Calculated properties

crystal  symmetry  system  theory  remark  result  observed
Mg2GeO4  Fd-3m, no. 227  -  PBEsol  -  isotropic aggregate VP 8.370 km s⁻¹; transverse acoustic velocity vT in polycrystalline form 4.807 km s⁻¹; Debye temperature from elastic constants 736.2 K  longitudinal speed of sound = 8.54 km/s (spinel, polycrystal), transverse speed of sound = 4.9 km/s (spinel, polycrystal)
Cu2Mg2Sr3As4  P-3m1, no. 164  Ca_Mg, 1-in-8 replacement  PET-OMat-S (machine-learned potential)  -  substitution energy E_sub -0.08 eV  -
Ag4Cu  C2/c  (001) surface, 6.9 Å film  r²SCAN+rVV10  -  density of electronic states g(E) within roughly 0.2 eV on either side of the Fermi level 0.310 states/eV per atom  -
Ni2SnSeS2  C2/m, no. 12  -  SevenNet-l3i5 (machine-learned potential)  -  bulk modulus K 39 GPa  -
Nb7Ta5  Cmmm, no. 65  Nb_Ta[0] (site 2 of 3), supercell of 24 atoms  PBEsol  -  density of electronic states g(E) within roughly 0.4 eV on either side of the Fermi level 1.363 states/eV per atom  -
AuCs5P2  R-3m, no. 166  -  PBEsol  -  bulk modulus K 19 GPa  -
NbHf2VC4  C2/m, no. 12  -  PBEsol  -  formation energy per atom -0.74 eV per atom  -
Sn3Sr2O8  C2/m, no. 12  -  r²SCAN+D3(BJ)-ATM  doubtful: it includes the strain energy of another functional's geometry  formation energy per atom -2.36 eV per atom  -
Co2Mn3  C2/c, no. 15  (001) surface, film thickness 5.8 Å  PBEsol  doubtful  ⟨dNN⟩ 2.263 Å; slab thickness between the outermost nuclei 4.904 Å; shortest interatomic distance 2.174 Å  -
CuAgSbS4  Imma, no. 74  V_Ag[0], supercell of 28 atoms  v2-sregTM  -  density of electronic states g(E) within roughly 0.4 eV on either side of the Fermi level 0.391 states/eV per atom  -
Ca2Pd6Sn  P-3  neutral O interstitial, 27-atom cell  TM  -  density of electronic states g(E) within roughly 0.4 eV on either side of the Fermi level 0.454 states/eV per atom  -
wurtzite-stannite CdCu2SiS4  -  Nb_Cd, 1-in-4 replacement  PBEsol  -  theoretical maximum bandgap in the neighbourhood of the Fermi energy 0.795 eV; theoretical HOMO-LUMO gap 0.178 eV  undoped CdCu2SiS4 (orthorhombic, Pmn21): band gap = 2.45 eV
ZnCr2C  P63/mmc, no. 194  V_Zn[0], vs. pure elements, 32 atoms/cell  r2SCAN  doubtful  E_form 1.98 eV  -
Pt2LaMg2  I4/mmm, no. 139  -  SG4  -  density of electronic states g(E) within roughly 0.4 eV on either side of the Fermi level 0.468 states/eV per atom  -
Cr3C2  Cmcm, no. 63  -  SevenNet-0 (machine-learned potential)  -  average volume per atom 9.0 A^3/atom  Cr3C2 (Pnma): volume = 9.02 Å³/atom (diffraction)
AuCsTe  Pmma, no. 51  (001) surface, film thickness 14.5 Å  EV93  -  ionisation energy 3.05 eV  -
FeSeS  P21/c, no. 14  -  HISS  -  theoretical band-gap energy 2.78 eV  -
Rh3Ir  -  film with its surfaces parallel to the (111) planes, approx. thickness 11 Å, Sb instead of the outermost Ir  PBEsol  -  ⟨dNN⟩ 2.653 Å; thickness d from the bottommost to the topmost atom 9.397 Å; minimum distance d_min from a substitution site to any atom in the rest of the slab 2.705 Å  -
Sn2SiGeTe6  P31m, no. 157  -  HSE06  doubtful: it includes the strain energy of another functional's geometry  excess enthalpy over a mechanical mixture of P-31m SnSiTe3 and P-31m SnGeTe3 0.609 meV per atom  -
Zn2Hf3Y2  R3m, no. 160  In_Zn (next to 4 Hf, 4 Y and 3 Zn), 1-in-8 replacement  HSE06  -  density of electronic states g(E) within roughly 0.4 eV on either side of the Fermi level 0.546 states/eV per atom  -
ULi6O6  R-3m, no. 166  (10-11) surface, film thickness 5.2 Å  r2SCAN  -  ionisation energy 4.92 eV  -
Sn4Ge2S3Te3  Pm, no. 6  -  r2SCAN  -  a-axis length 7.217 Å; lattice constant b 4.183 Å; c-axis length 11.12 Å  -
post-perovskite ZnNaF3  Cmcm, no. 63  V_F[0] (site 1 of 2), supercell of 30 atoms  HSE06  -  theoretical maximum bandgap in the neighbourhood of the Fermi energy 4.102 eV; theoretical HOMO-LUMO gap 1.087 eV; maximum site-projected spin moment 0.123 Bohr magnetons  -
Hf3TiAs4  P3m1  -  PBEsol  -  density of electronic states g(E) within roughly 0.4 eV on either side of the Fermi level 0.354 states/eV per atom  -